DFT results

Formula, Space group, Case, Method, Remark, Result, lab value
SrGaAlTe4, P4/nbm, -, r²SCAN+D3(BJ), without LO-TO splitting, ω_max(Γ) 342 cm-1, -
cubic MgO2, -, under uniaxial strain of +3% in the [001] direction, MACE-MPA-0 (machine-learned potential), -, lowest zone-center optical phonon frequency (negative if imaginary) 178.4 cm-1, -
Cs4ZnP2, R-3m, -, SevenNet-l3i5+D3(BJ) (machine-learned potential), -, atomic volume 43.7 Å³ per atom, -
NaAu2Cl3, I4/mmm, on the lattice of NaAg2Cl3, WC, -, DOS near E_F (about ±0.2 eV) 0.232 states/eV per atom, -
Sr2AuP, Fm-3m, -, r²SCAN, -, mean nearest-neighbour (NN) spacing 3.255 Å; lattice parameter a 7.518 Å; ⟨d⟩ from the Sr site to its 8 NNs 3.255 Å, -
Pd4Cu3, R3, -, PBEsol+SOC, -, calculated band-gap energy 0.00 eV, -
Sr2PdAuN, P4/mmm, -, HSE12, doubtful, calculated direct band gap 0.688 eV, -
delafossite CuAlO2, R-3m, -, r²SCAN, -, static ε_r 9.0, "static permittivity = 5.5 (single crystal, along c, polarized infrared reflectance)"
B-type Y2O3, -, -, r²SCAN+D3(BJ)-ATM, doubtful: it includes the strain energy of another functional's geometry, heat of formation -3.90 eV/atom, "Y2O3 (cubic, Ia-3): formation enthalpy = -455.4 kcal/mol, or -3.95 eV/atom (298 K)"
Zn2CdHgS3Se, Pm, +1.2% biaxial strain parallel to (001), PBEsol, -, lowest zone-center optical phonon frequency (negative if imaginary) 28.33 cm-1, -
ZnNi2In, P4/mmm, -, SevenNet-0 (machine-learned potential), -, atomic volume 13.9 Å³ per atom, -
ordered Hf0.25Ti0.75O2, Pm, -, PBEsol, -, lattice parameter a 6.031 Å; lattice parameter b 3.788 Å; lattice parameter c 9.144 Å; density ρ 3.578 g cm⁻³; mean nearest-neighbour (NN) spacing 1.853 Å; angle between the a and c axes of the conventional cell 90.78 degrees, -
Pt3RhCu2Al6, I4mm, -, r²SCAN, without LO-TO splitting, ω_max(Γ) 345 cm-1, -
fcc Ir, -, under uniaxial strain of +1.6% in the [110] direction, LDA, -, calculated band-gap energy 0.00 eV, "unstrained Ir (Fm-3m): band gap = 0 eV (a metal, no gap)"
Na2CdSnSeS3, P1, -, r²SCAN, -, "orientationally averaged electronic relative permittivity ε_r,∞ 4.324; long-wavelength refractive index n_∞ averaged over polarisation directions 2.079", -
HfSnSe2Te2, P-3m1, -, rev-vdW-DF2, -, heat of formation -0.65 eV/atom, -
MoV2, Fd-3m, -, LDA, -, DOS near E_F (about ±0.2 eV) 0.630 states/eV per atom, -
Ta2TiCo9, P-3m1, +1.5% biaxial strain in the (0001) plane, WC, -, calculated band-gap energy 0.00 eV, -
BaZrO3, I4/mcm, shear strain of +3% between the [110] and [001] directions, LDA, -, ΔE vs. the undeformed cell 3.138 meV per atom; τ 2.520 GPa, -
CdB2PbO6, R-3, -, r²SCAN, without LO-TO splitting, ω_max(Γ) 1223 cm-1, -
Ga3AlP4, P3m1, on the lattice of Ga3AlAs4, HSE06, -, calculated band-gap energy 1.87 eV, -
Cs5AgCl4, I4/mmm, +0.8% uniaxial strain along [001], HSE06, without LO-TO splitting, ω_max(Γ) 128 cm-1, -
HfTi2Ru3Al6, Imm2, -, PBEsol, -, mean nearest-neighbour (NN) distance of hafnium for a coordination number of 8 2.736 Å, -
La2SeO, P4/mmm, -, LDA, -, atomic volume 22.2 Å³ per atom, -